Pt<sub>5</sub>S<sub>3</sub>Se<sub>5</sub>Te<sub>2</sub> [P3m1] was studied in rVV10, where its lowest zone-center optical phonon frequency (negative if imaginary) equals 14.49 cm-1. Within DD-RSH-CAM, Rb<sub>2</sub>PtO<sub>2</sub> [Immm] is found to have a calculated E<sub>g</sub> (direct) of 4.976 eV. Within r²SCAN+SOC, molybdenum trisulphide (MoS<sub>3</sub>) [Imma] ((001)-plane biaxial strain: -1%) is found to have a density of states N(E) averaged over approximately E<sub>F</sub> ± 0.2 eV of 0.687 states/eV per atom, an elastic strain energy of 2.271 meV atom⁻¹ and an average in-plane stress (tensile positive) of -1.770 GPa. Within PBEsol+D3, h-MgO [P63/mmc] is found to have a volume of 10.9 Å3/atom. In experiments on MgO (Fm-3m), the volume is 9.35 Å³/atom (300 K, diffraction).